WSeTe, freestanding sheet by HSE06 hybrid DFT -> calculated Eg 1.93 eV
PdRh (space group Pmmn), 2 + 2 superlattice by DFT (PBE) -> Rh–neighbour distance averaged over the 12 closest atoms 2.736 Å
PbCl2, freestanding sheet by HSE06@PBE -> E_vac − E_VBM 8.05 eV
TiSSe, freestanding sheet by rev-vdW-DF2 (remark: doubtful) -> work function 5.58 eV
RuIrCo (space group P3m1) by SevenNet-l3i5 (machine-learned potential) -> ΔEf 0.05 eV atom⁻¹
GaInPAs (space group Pmm2, No. 25), superlattice with a 1 + 1 repeat by r2SCAN meta-GGA -> incompressibility 70 GPa
MoSe2, freestanding sheet, two monolayers in the same orientation, selenium above molybdenum by PBE+D3(BJ) (remark: doubtful) -> EA 3.96 eV
NiCoSSe (space group P-6m2, No. 187), superlattice with a 2 + 2 repeat by MACE-MPA-0 (machine-learned potential) -> ΔEf -0.22 eV atom⁻¹
Sn2Ge2SSe3 (space group Pm, No. 6), superlattice with a 4 + 4 repeat by rev-vdW-DF2 -> hole effective mass (harmonic mean over directions) 0.551 m0
TaSTe, freestanding sheet, double layer, interlayer rotation 180°, S at the Te top site by r2SCAN meta-GGA -> density of electronic states g(E) within roughly 0.2 eV on either side of the Fermi level 0.716 states/eV per atom
SnSeTe, freestanding sheet, bilayer, 0° twist, Te atop Te by r2SCAN+D3(BJ) -> density of electronic states g(E) within roughly 0.2 eV on either side of the Fermi level 0.215 states/eV per atom
InSe, freestanding sheet by DFT-LDA -> ΔEf -0.46 eV atom⁻¹
MgSiS3, freestanding sheet, bilayer, 0° twist, S atop S by DFT-LDA -> density of electronic states g(E) within roughly 0.2 eV on either side of the Fermi level 0.323 states/eV per atom
SnSb2Se2Te2, freestanding sheet, two monolayers in the same orientation, tellurium above tin by HSE06@PBE (remark: doubtful: the gap is so narrow that the bands may be crossed or inverted) -> calculated minimum direct energy gap 0.191 eV
GeSc2Se2Te2, sheet, two layers, parallel, Se over Te by rev-vdW-DF2 -> cell parameter a 3.965 Å, mean distance to the closest neighbouring atom 2.721 Å, separation of the outermost nuclei along the surface normal 25.39 Å, distance between the centres of the two layers 14.58 Å
MgCdSSe (space group P3m1, No. 156) by DFT (PBEsol) -> hole effective mass (harmonic mean over directions) 0.483 m0
ordered Sc0.5In0.5N (space group P3m1, No. 156), superlattice with a 2 + 2 repeat by DFT (PBE) -> electron band mass 0.21 m0
Hf2PbBaO6 (space group P4/mmm, No. 123) by SevenNet-0 (machine-learned potential) -> ΔEf -3.00 eV atom⁻¹
Ga4PAsSb2 (space group Cm) by DFT (PBEsol) -> average volume per atom 24.9 Å³ per atom
Li2Mg2BiAs (space group P21/m), 2 + 2 superlattice by DFT (PBEsol) -> ΔEf -0.53 eV atom⁻¹
GaScCu2O4 (space group P-6m2, No. 187), superlattice with a 2 + 2 repeat by DFT (PBEsol) -> G_Hill 49.90 GPa, E_VRH 135.1 GPa, Poisson's ratio (Voigt–Reuss–Hill average) 0.353, speed of sound (longitudinal, polycrystalline) 6.394 km/s, polycrystalline shear wave velocity 3.045 km/s, θD^el 448.0 K
WNbS2Te2 (space group P3m1, No. 156) by DFT (PBE) (remark: doubtful: it includes the strain energy of another functional's geometry) -> ΔEf -0.54 eV atom⁻¹
RuFeBi2O6 (space group R3, No. 146), superlattice with a 1 + 1 repeat by WC -> net spin moment 0.37 μB/atom
AlInPSb (space group P3m1, No. 156) by MACE-MPA-0 (machine-learned potential) -> G_Hill 25.38 GPa, E_VRH 66.53 GPa, elastic constant C11 91.31 GPa, elastic constant C12 45.23 GPa, elastic constant C13 34.02 GPa, elastic constant C33 118.3 GPa
Bi2SeTe2, freestanding sheet, two monolayers in the same orientation, tellurium above selenium by PBE+D3 -> E_vac − E_VBM 5.06 eV
Zn2Cd2Pd2TiHf (space group Pmm2, No. 25), superlattice with a 2 + 2 repeat by PET-MAD-S 1.6 (machine-learned potential) (remark: doubtful: it relaxed to a cell whose proportions differ from the given one's by over 8%) -> average volume per atom 16.9 Å³ per atom
RbCl (space group Pm-3m) by DFT-LDA -> average volume per atom 27.1 Å³ per atom; vs experiment: RbCl (Fm-3m): volume 35.60 Å³/atom (diffraction)
PtSSe, freestanding sheet, two monolayers in the same orientation, selenium above sulfur by PBE+D3(BJ) -> cell parameter a 3.620 Å, mean distance to the closest neighbouring atom 2.444 Å, separation of the outermost nuclei along the surface normal 8.652 Å, distance between the centres of the two layers 6.074 Å
Ni2RuPdGe2Si2 (space group Pm, No. 6), superlattice with a 1 + 1 repeat by DFT (PBE) -> ΔEf -0.43 eV atom⁻¹
AlB2P2As (space group I-4m2, No. 119) by SevenNet-0 (machine-learned potential) -> elastic constant C44 47.66 GPa, highest zone-center phonon frequency of the computed cell 665.4 cm⁻¹
Al2Ti4CN (space group P-3m1, No. 164), superlattice with a 1 + 1 repeat by DFT (PBE) -> density of electronic states g(E) within roughly 0.4 eV on either side of the Fermi level 0.439 states/eV per atom
Bi2Te3, freestanding sheet, two monolayers stacked with a 180° twist, tellurium above deeper-lying tellurium by RPBE+D3 (remark: doubtful) -> EA 3.57 eV